First-principles data

## EuB6 in Pm-3m, (110) surface, 8.8 Å film
PBEsol results
vacuum work function: 5.03 eV
experimental value: EuB6 (Pm-3m): work function 4.89 eV (298 K)

## NiAl4(001) in #87, d_slab = 9.7 Å
revPBE results
vacuum work function: 4.12 eV

## copper chromium diselenide (CuCrSe2) in #160, (11-20) surface, d_slab = 5.5 Å
LDA results
vacuum work function: 5.05 eV

## delta′-niobium nitride(10-10) in #194, d_slab = 12.8 Å
PBEsol results
vacuum work function: 3.65 eV
experimental value: NbN (phase not stated): work function 3.92 eV

## Ga2Cu, (110)-cut slab, approximately 10 Å thick
PBEsol results
vacuum work function: 4.52 eV

## aluminum (Al), (001) surface, d_slab = 12.1 Å
LDA results
vacuum work function: 4.32 eV
experimental value: work function 4.41 eV (fcc, (001) face)

## gold (Au), (111) surface, d_slab = 11.8 Å
MS2 results
vacuum work function: 5.25 eV
experimental value: work function 5.5 eV ((111) face, two-photon photoemission)

## Li2MnCoAs2 in P-4m2, (001) surface, 6.2 Å film
PBE results
remark: doubtful
vacuum work function: 2.94 eV

## SnCu, (10-10)-cut slab, thickness ~7 Å, Ta replacing the outermost Sn atoms
r²SCAN results
vacuum work function: 4.70 eV

## HfMoSi(001) in #62, d_slab = 16.4 Å
PBE results
vacuum work function: 4.25 eV

## RuNiCu(110) in #107, d_slab = 9.1 Å
PBE results
vacuum work function: 4.71 eV

## Ti4Al2CN(10-10) in #164, d_slab = 10.5 Å
PBE results
vacuum work function: 3.77 eV